Simulation summary

## Hf₂CS₂ (I4/mmm)
rVV10 results
N(E) within ~0.2 eV of EF: 0.117 states/eV per atom

## rock-salt SnP (Fm-3m)
DFT-PBE results
average volume per atom: 22 Å^3/atom

## Na₂VNbO₆ (Fm-3m)
DFT-PBEsol results
average volume per atom: 11 Å^3/atom

## perovskite RbMnF₃ (Pm-3m)
WC results
maximum local spin moment: 4.302 μB

## La₂Mn₂N₃Cl₃ (P-6m2)
DFT-HSE06 results
magnetic moment per atom: 0.8 Bohr magnetons per atom

## cubic CdIn₂S₄
DFT-PBEsol results
remark: doubtful
mean clamped-ion dielectric constant: 7.334
directionally averaged long-wavelength refractive index: 2.708
experimental value: electronic permittivity 6.5, refractive index 2.55

## V₆PN₂ (P-31c)
MS2 results
N(E) within ~0.4 eV of EF: 0.666 states/eV per atom

## InN (F-43m)
PBEsol+D3(BJ) results
Hill shear modulus: 51.46 GPa
Young's modulus (Voigt–Reuss–Hill average): 138.0 GPa
elastic tensor component C11: 180.1 GPa
elastic tensor component C12: 127.4 GPa
elastic tensor component C44: 80.37 GPa
ν (Hill average): 0.341

## trigonal Te (P3121), +0.75% biaxial strain in the (10-10) plane
DFT-PBE results
min. optical phonon freq. at Γ (imag. as negative): 79.93 cm-1

## hexagonal GaP
r2SCAN+D4 results
average volume per atom: 20 Å^3/atom
experimental value: GaP (F-43m): volume 20.24 Å³/atom (diffraction)

## layered hexagonal AlN (P6₃/mmc), -0.75% isotropic strain within the (10-10) plane
GW (G0W0@PBE) results
calculated lowest direct band-gap energy E_dir: 4.836 eV
experimental value: AlN (F-43m): smallest direct gap 5.93 eV (film, spectroscopic ellipsometry)

## Al₅PAs₄ (I-4m2)
GFN1-xTB (tight binding) results
B0: 68 GPa